PET-OMat-S (machine-learned potential) run on Ca₃BrCl₅ [Amm2, no. 38] finished: energy of formation = -2.44 eV per atom
DFT (PBEsol) run on BiSb3In4O12 [Pm] finished: bulk modulus = 129 GPa
v2-sregTM run on In₄NP₂As [R3m, no. 160], at 2 GPa finished: density of states within about 0.2 eV of the Fermi level = 0.071 states/eV per atom
Stillinger-Weber (force field) run on Cd3HgZn2Te6 [Cm], +1% biaxial strain in the (100) plane finished: energy relative to the unstrained cell = 1.247 meV/atom, mean in-plane stress, positive in tension = 0.624 GPa
MS2 run on Ga₄AlP₂As₃ [R3m, no. 160] finished: hole mass (harmonic mean over directions) = 0.185 m_e
DFT (PBEsol) run on MgCd₂WO₆ [R3, no. 146] finished: volume = 11.6 Å³ per atom
TM run on TiTaCuC [R3m, no. 160] finished: density of states within about 0.2 eV of the Fermi level = 0.506 states/eV per atom, mean Fermi velocity = 2.484 10⁵ m/s
PET-MAD-S 1.6 (machine-learned potential) run on LiRhS₂ [R3̄m, no. 166] finished: energy of formation = -0.97 eV per atom
hybrid DFT (HSE06) run on In₂TaAsO₈ [Cmmm, no. 65] finished: transverse speed of sound in a polycrystal = 3.569 km/s, elastic Debye temperature = 524.4 K
DFT (PBEsol) run on TaNbAsP [Pc, no. 7], +1% (010) biaxial strain finished: lowest optical phonon at the zone centre (negative if imaginary) = 115.1 cm⁻¹
DFT (PBEsol) run on MgZn₅S₆ [Pmm2, no. 25] (remark: without LO-TO splitting) finished: top optical phonon = 371 cm⁻¹
DFT (PBEsol) run on rock-salt indium phosphide finished: volume = 20.3 Å³ per atom [observed: InP (F-43m): volume = 25.03 Å³/atom (diffraction)]
SevenNet-l3i5 (machine-learned potential) run on YNi₂Ga [R3̄m, no. 166] (remark: without LO-TO splitting) finished: top optical phonon = 249 cm⁻¹
AM05 run on KMg₄P₃ [P4/mmm, no. 123] finished: volume = 24.0 Å³ per atom
DFT (PBEsol) run on Zr₃Au₂Cd [P4/mmm, no. 123] finished: lowest optical phonon at the zone centre (negative if imaginary) = 60.18 cm⁻¹, resistivity from phonons at 300 K (in the basal plane) = 20.23 μΩ cm, resistivity from phonons at 300 K (along c) = 35.43 μΩ cm, electron-phonon coupling constant λ = 0.689, electrons' mean free path at 300 K = 3.868 nm
DFT (PBEsol) run on Li2BaS2 [I4/mmm] (remark: without LO-TO splitting) finished: top optical phonon = 429 cm⁻¹